Calculated properties

Ni4Pt3Co2Fe3 (Pm), point defect V_Ni× (next to 2 Co, 4 Fe and 6 Ni), 24-site supercell, all Δμ = 0 relative to the elemental phases by optB86b-vdW (remark: doubtful: it includes the strain energy of another functional's geometry) → defect formation energy 1.99 eV
Mo3Ru (Pm-3n), Ag substituting for Ru, 1 in 8 by hybrid DFT (HSE06) → DOS within ~0.4 eV of EF 0.831 states/eV per atom
Sn7LiRh4 (Imma), widely separated impurity pair by hybrid DFT (HSE06) (remark: doubtful: it includes the strain energy of another functional's geometry) → E(pair) − E(isolated defects) 0.072 eV
Cu12Ca (C2/m), point defect C_i×, 26-atom cell, Ca-rich growth conditions by DFT (PBEsol) → defect formation energy 2.00 eV
W5Ti3 (C2/m), point defect Ti_W× (next to 4 Ti and 4 W), 24-atom host supercell by hybrid DFT (HSE06) → DOS within ~0.4 eV of EF 0.766 states/eV per atom
Bi2Mg4N (I4/mmm) by DFT (r2SCAN) → volume 20.2 Å3/atom
Cu4Si2Te5Se (P1) by hybrid DFT (HSE06) → ρ 5.616 g cm⁻³, average nearest-neighbour interatomic distance 2.494 Å, lattice parameter a 7.101 Å, lattice parameter b 7.170 Å, lattice constant c 7.223 Å, average bond length from Se to its 4 closest atoms 2.476 Å
gallium selenide (GaSe) (C2/m), two-dimensional structure, number of layers: 2 by DFT-LDA → calculated energy gap 1.55 eV; vs measured: GaSe (trilayer, P-6m2): band gap = 2.3 eV (few layers, film, 3 layers, scanning tunnelling spectroscopy)
Zr2Sn (I4/mcm) by PET-OMat-S (machine-learned potential) → wavenumber of the lowest-lying optical phonon at the Brillouin zone centre (negative if imaginary) 57.94 cm-1
Ti6CSb2(111) (Fm-3m), film thickness 9.6 Å by DFT-LDA → DOS within ~0.2 eV of EF 1.218 states/eV per atom
Ta3Mo3C4 (P4mm) by DFT (PBEsol) → calculated energy gap 0.00 eV
Ga6InP7 (R3m), point defect V_Ga× (site 5 of 6), 42-site supercell, all Δμ = 0 relative to the elemental phases by r2SCAN+D4 (remark: doubtful: it includes the strain energy of another functional's geometry) → defect formation energy 4.85 eV
ScYMg14 (P4/mmm), point defect H_i×, 64-site supercell, all Δμ = 0 relative to the elemental phases by hybrid DFT (HSE06) (remark: doubtful: it includes the strain energy of another functional's geometry) → defect formation energy -0.11 eV
Au12Ba (C2/m) by PBEsol+D3 (remark: doubtful) → DOS within ~0.4 eV of EF 0.237 states/eV per atom
LaTiO3 (P-1), neutral La vacancy, 30-atom cell by DFT (r2SCAN) (remark: doubtful: the average over energy may be far from the value at the Fermi level itself, and can even change the other way) → DOS within ~0.4 eV of EF 0.158 states/eV per atom
ordered Cs0.5Na0.5CdSb(11-20) (P-3m1), film thickness 7.3 Å by DFT-LDA → WF 3.78 eV
Al12NbZr3 (P4mm), point defect Sn_Al (site 2 of 8), 1 out of 24 by DFT (PBEsol) → DOS within ~0.4 eV of EF 0.335 states/eV per atom
Cu6Ru6Nb3Ir (P3m1) by DFT (PBEsol) → E_f -0.02 eV atom⁻¹
Ni3Ru4(001) (C2/m), film thickness 15.2 Å by hybrid DFT (HSE06) → calculated energy gap 0.00 eV
InTi3, (001)-oriented film, thickness ≈ 10 Å, indexed as {10-10} in the underlying hexagonal cell, Tl substituted for the outermost In by DFT-LDA → WF 4.22 eV
zinc sulfide (ZnS) (P3m1), point defect Sn_S (site 8 of 8), with 12.5% tin by DFT (r2SCAN) → lattice parameter a 3.789 Å, lattice constant c 26.19 Å, average distance from the impurity site to the 4 nearest atoms 2.710 Å, relative change in mean atomic volume 3.988 %
AlRh2Mg2 (P4/mbm) by DFT-LDA → DOS within ~0.2 eV of EF 0.268 states/eV per atom
ordered ScZr0.5Ti1.5MnP2 (Cm) by SevenNet-l3i5 (machine-learned potential) → B0 125 GPa
ordered RbNa0.5Li0.5Te (P-4m2) by DFT (r2SCAN) → CBM effective mass 0.25 m_e